| Compound | Symmetry | System | Functional | Remark | Result | observed |
|---|---|---|---|---|---|---|
| nickel silver tin antimonide NiAg11Sn3Sb | Pm, #6 | under biaxial strain of -3% in the (100) plane | LDA | - | calculated band-gap energy 0.0 eV | - |
| Mn2ZnAl intermetallic | P4/mmm, #123 | [110]–[001] shear strain: +2.25% | PBE | - | magnetization M 1.3 μB/atom | - |
| HfVSi4 | Amm2 | at 5 GPa | PBE | - | lattice parameter a 3.581 Å; lattice parameter b 3.534 Å; unit-cell edge length c 13.54 Å; density ρ 6.627 g/cc; mean nearest-neighbor separation 2.500 Å; shortest V nearest-neighbour distance 2.554 Å | - |
| cobalt phosphide Co2P | Fm-3m, #225 | - | PET-OMat-S (machine-learned potential) | - | atomic volume 11 Å³ per atom | Co2P (Pnma): volume = 10.92 Å³/atom (diffraction) |
| FePt intermetallic | Pm-3m, #221 | - | r2SCAN | not the ground state | atomic volume 14 Å³ per atom | FePt (P4/mmm): volume = 13.70 Å³/atom (diffraction) |
| ordered Sn0.5Ge0.5O | P4/nmm, #129 | - | HSE06@PBE | - | calculated minimum direct band gap 2.668 eV | - |
| tungsten titanium vanadium oxide W2TiVO8 | Immm, #71 | under biaxial strain of -2.4% in the (001) plane | r2SCAN | not the ground state | N(E) within ~0.4 eV of E_F 0.283 states/eV per atom; degree of spin polarisation around E_F 40.27 %; maximum local spin moment 1.433 μB | - |
| ordered In1.5Al0.5BN3 | Cm, #8 | 10 GPa | SCAN | - | hole eff. mass (directional harmonic avg.) 0.503 m_e | - |
| Ti5MoIr6 | Pm | - | PBEsol | - | shortest Mo nearest-neighbour distance 2.603 Å; largest Mo–ligand distance in the first coordination shell 3.008 Å | - |
| silver copper chloride AgCuCl2 | P3m1, #156 | under biaxial strain of +3.6% in the (0001) plane | MACE-MPA-0+D3(BJ) (machine-learned potential) | - | lowest zone-center optical phonon frequency (negative if imaginary) 20.62 cm-1 | - |
| Co2AgCu intermetallic | P-6m2, #187 | - | SCAN | - | calculated band-gap energy 0.0 eV | - |
| Ca3Hg2 | P4/mbm | - | AM05 | - | lowest zone-center optical phonon frequency (negative if imaginary) 52.20 cm-1 | - |
| zinc indium oxide ZnIn2O4 | Pnma, #62 | uniaxially strained by -1.2% along [100] | PBEsol | - | calculated band-gap energy 0.7 eV | - |
| InSe | I4/mcm | -3% uniaxial strain along [001], other dimensions held | r2SCAN | - | total energy per atom referenced to zero strain 6.275 meV per atom; uniaxial stress σ (positive in tension) -2.369 GPa | - |
| Fe5Pt2Ni3 intermetallic | P2/m, #10 | 4 GPa | PBE | - | magnetization M 1.6 μB/atom | - |
| Sb2SSeI2 | - | sheet, +1.5% biaxial strain in its plane | PBE+D3 | - | EA 4.4 eV | - |
| titanium oxide TiO2 | P4_2/nmc, #137 | - | GW (G₀W₀@PBE) | - | calculated band-gap energy 3.8 eV | TiO2 (phase not stated): band gap = 3.03 eV (0 K, direct) |
| BC2N | Pmm2, #25 | uniaxially strained by +4.5% along [010] | PBE | - | largest C–ligand distance in the first coordination shell 1.629 Å; average lateral strain -0.332 % | - |
| lutetium tantalum oxide LuTaO4 | P-4m2, #115 | 15 GPa | HSE06@PBE | - | calculated minimum direct band gap 5.006 eV | - |
| ordered Cs0.5Li0.5TaO3 | Pmm2, #25 | - | PBEsol | doubtful | hole eff. mass (directional harmonic avg.) 1.434 m_e | - |
| barium titanium oxide BaTi3O6 | P4/mmm, #123 | - | MACE-MPA-0 (machine-learned potential) | without LO-TO splitting | maximum zone-center phonon frequency (no LO-TO splitting) 728 cm-1 | - |
| β-TaNO | P21/c | - | r2SCAN | - | lattice parameter a 4.979 Å; lattice parameter b 5.043 Å; unit-cell edge length c 5.195 Å; density ρ 10.89 g/cc; mean nearest-neighbor separation 2.026 Å; β (conventional cell) 99.58 deg | a = 4.968, b = 5.037, c = 5.185 Å (powder, on the paper's own axes) |
| PtS2 | P-3m1 | +3% uniaxial strain along [1-100] | optB88-vdW | - | atomic volume 19 Å³ per atom | unstrained PtS2 (P-3m1): volume = 18.26 Å³/atom (diffraction) |
| magnesium osmium hydride Mg2OsH6 | Fm-3m, #225 | under biaxial strain of +2% in the (111) plane | SevenNet-0 (machine-learned potential) | - | total energy per atom referenced to zero strain 2.405 meV per atom; avg. in-plane stress (+ = tension) 2.266 GPa | - |
| CuAu-ordered GaP0.5As0.5 | - | - | GFN1-xTB (tight binding) | - | shear modulus (VRH average) 33.55 GPa; polycrystalline Young's modulus (Hill) 85.42 GPa; C11 114.1 GPa; C12 29.06 GPa; C13 46.06 GPa; C33 94.49 GPa | - |
| KLiSe2 | P63/mmc | - | SevenNet-0 (machine-learned potential) | without LO-TO splitting | maximum zone-center phonon frequency (no LO-TO splitting) 270 cm-1 | - |
| ordered InGa0.5Al0.5O3 | P-6m2, #187 | - | HSE06@PBE | - | calculated band-gap energy 3.5 eV | - |
| löllingite-type RuAs2 | - | - | PBEsol | - | hole eff. mass (directional harmonic avg.) 0.280 m_e | - |
| TiZrO4 | Cmmm | on the lattice of HfZrO4 | GW (G₀W₀@LDA) | - | calculated minimum direct band gap 3.445 eV | unstrained TiZrO4 (alloy, Pbcn): band gap = 3.65 eV (diffuse reflectance at room temperature) |
| PtCu intermetallic | Pm-3m, #221 | 12 GPa | r2SCAN | - | N(E) within ~0.2 eV of E_F 0.950 states/eV per atom; mean Fermi velocity ⟨v_F⟩ 3.326 10⁵ m/s | - |
| MnFe intermetallic | P4/mmm, #123 | - | MEAM (force field) | without LO-TO splitting | maximum zone-center phonon frequency (no LO-TO splitting) 209 cm-1 | - |
| ordered Ga0.5Al0.5Sb | R3m, #160 | - | PET-MAD-S 1.6 (machine-learned potential) | - | C44 23.97 GPa | - |